First-principles data

[GFN1-xTB (tight binding)] ordered In0.5Ga0.5N (space group Cm), +0.8% uniaxial strain along [100]: energy relative to the unstrained cell = 0.332 meV/atom, uniaxial stress, positive in tension = 0.846 GPa
[PBE] GaCo2LiO4 (space group C2/m), at 8 GPa (remark: doubtful): density of states within about 0.2 eV of the Fermi level = 0.132 states/eV per atom
[LDA] Ba2HgZnO4 (space group P2): mean electron mass = 0.68 m_e
[PBEsol] rock-salt NaF (space group Fm-3m), +1.5% biaxial strain in the (111) plane: volume = 12.6 Å³/atom; vs measured: unstrained NaF (Fm-3m): volume = 12.49 Å³/atom (341 K, diffraction)
[PBE] NiW (space group R-3m), on the lattice of NiFe: density of states within about 0.2 eV of the Fermi level = 0.897 states/eV per atom, mean Fermi velocity = 5.141 10⁵ m/s, largest spin moment on one atom = 0.000 μB
[SCAN] TiRh (space group P-6m2), on the lattice of TiCo: density of states within about 0.2 eV of the Fermi level = 0.991 states/eV per atom, mean Fermi velocity = 3.235 10⁵ m/s
[PBE] CuSbTe2 (copper antimony ditelluride) (space group R3m), at 4 GPa: density of states within about 0.2 eV of the Fermi level = 0.550 states/eV per atom, mean Fermi velocity = 6.795 10⁵ m/s
[LDA] MoV2O8, two-dimensional structure: mean electron mass = 0.92 m_e
[PBE0] delafossite CuScO2 (space group R-3m), +1.2% uniaxial strain along [0001]: theoretical band gap = 4.39 eV; vs measured: unstrained CuScO2 (3-layer polytype, R-3m): optical gap = 3.88 eV (powder, UV-vis absorption spectra)
[GFN1-xTB (tight binding)] ordered Ga0.5Al0.5P (space group R3m): elastic constant C44 = 34.01 GPa, Poisson's ratio (Hill average) = 0.265, Vickers hardness (empirical estimate) = 5.807 GPa, longitudinal speed of sound in a polycrystal = 6.324 km/s, transverse speed of sound in a polycrystal = 3.576 km/s, elastic Debye temperature = 423.2 K
[GFN1-xTB (tight binding)] GaP (gallium(III) phosphide): Vickers hardness (empirical estimate) = 5.963 GPa, longitudinal speed of sound in a polycrystal = 5.718 km/s, transverse speed of sound in a polycrystal = 3.262 km/s, elastic Debye temperature = 382.2 K; vs measured: Vickers hardness = 940 kgf/mm² (sphalerite, 50 g load, square pyramid), longitudinal speed of sound = 6.32 km/s (298 K), transverse speed of sound = 3.75 km/s, Debye temperature = 446 K (300 K)
[LDA] GaAl2ScO6 (space group R3) (remark: doubtful): hole mass (harmonic mean over directions) = 4.514 m_e